CaAl2Si2-type BaMg2As2 in P-3m1 by r²SCAN -> density ρ 4.136 g/cm^3, average nearest-neighbor distance 2.829 angstrom, a 4.480 angstrom, cell length c 7.756 angstrom, avg. NN distance at the As site (4 neighbors) 2.705 angstrom
NaAlS2 in R-3m by r²SCAN -> density ρ 2.662 g/cm^3, average nearest-neighbor distance 2.534 angstrom, a 3.550 angstrom, cell length c 19.57 angstrom, avg. NN distance at the S site (3 neighbors) 2.437 angstrom
AlB2-type CaSi2 in P6/mmm by GGA-PBEsol -> density ρ 2.691 g/cm^3, average nearest-neighbor distance 2.603 angstrom, a 4.047 angstrom, cell length c 4.187 angstrom, avg. NN distance at the Ca site (12 neighbors) 3.137 angstrom; vs experiment: CaSi2 (R-3m): density = 2.5 g/cm³ (298 K)
AlSI in C2/m by r2SCAN+D3(BJ) -> density ρ 3.443 g/cm^3, average nearest-neighbor distance 2.361 angstrom, a 14.44 angstrom, lattice parameter b 3.810 angstrom, cell length c 6.903 angstrom, lattice parameter β (conventional cell) 109.2 deg
SrPb4 in I4/mmm by r²SCAN -> density ρ 8.566 g/cm^3, average nearest-neighbor distance 3.283 angstrom, a 4.896 angstrom, cell length c 14.82 angstrom, average distance from the Pb site to the atoms in its nearest-neighbour shell 3.256 angstrom
Ba2AuCu in Fm-3m by r²SCAN -> density ρ 7.152 g/cm^3, average nearest-neighbor distance 3.430 angstrom, a 7.921 angstrom, avg. NN distance at the Ba site (8 neighbors) 3.430 angstrom
LaAgCdAs2 in P3m1 by HSE -> density ρ 6.948 g/cm^3, average nearest-neighbor distance 2.780 angstrom, a 4.433 angstrom, cell length c 7.148 angstrom, avg. NN distance at the As site (7 neighbors) 2.887 angstrom
AuAlS2 in I-42d by r²SCAN -> density ρ 5.760 g/cm^3, average nearest-neighbor distance 2.325 angstrom, a 5.614 angstrom, cell length c 10.54 angstrom, avg. NN distance at the Au site (4 neighbors) 2.517 angstrom
ordered HgSe0.25Te0.75 in I-42m by r²SCAN -> density ρ 7.731 g/cm^3, average nearest-neighbor distance 2.754 angstrom, a 6.479 angstrom, cell length c 12.94 angstrom, avg. NN distance at the Hg site (4 neighbors) 2.805 angstrom
TiNi5Al4 in P4/mmm by r²SCAN -> density ρ 6.186 g/cm^3, average nearest-neighbor distance 2.488 angstrom, a 2.866 angstrom, cell length c 14.68 angstrom, avg. NN distance at the Ti site (14 neighbors) 2.735 angstrom
kyawthuite (SbBiO4) by HSE -> density ρ 8.132 g/cm^3, average nearest-neighbor distance 2.014 angstrom, a 7.112 angstrom, lattice parameter b 11.06 angstrom, cell length c 5.017 angstrom, lattice parameter β (conventional cell) 125.2 deg; vs experiment: b = 4.878 Å (single crystal, single-crystal XRD, on the paper's own axes)
Ca3SiO5 in P-43m by r²SCAN -> density ρ 3.099 g/cm^3, average nearest-neighbor distance 1.971 angstrom, a 4.964 angstrom, avg. NN distance at the Si site (4 neighbors) 1.626 angstrom; vs experiment: Ca3SiO5 (phase not stated): density = 3.15 g/cm³
AgZnCl3 in Cmc2_1 by rVV10 -> density ρ 3.802 g/cm^3, average nearest-neighbor distance 2.368 angstrom, a 3.798 angstrom, lattice parameter b 20.21 angstrom, cell length c 6.364 angstrom, avg. NN distance at the Ag site (5 neighbors) 2.722 angstrom
AgZn2 in P-3m1 by r²SCAN -> density ρ 8.647 g/cm^3, average nearest-neighbor distance 2.718 angstrom, a 2.825 angstrom, cell length c 6.631 angstrom, avg. NN distance at the Ag site (12 neighbors) 2.800 angstrom
TiSnTeSSe2 in P1 by r²SCAN -> density ρ 4.237 g/cm^3, average nearest-neighbor distance 2.400 angstrom, average nearest-neighbor distance around S (CN = 2) 2.353 angstrom, average nearest-neighbor distance around Te (CN = 2) 2.690 angstrom
AlGa2PO7 in Cm by r²SCAN -> density ρ 4.353 g/cm^3, average nearest-neighbor distance 1.693 angstrom, a 6.271 angstrom, lattice parameter b 7.932 angstrom, cell length c 5.006 angstrom, lattice parameter β (conventional cell) 108.6 deg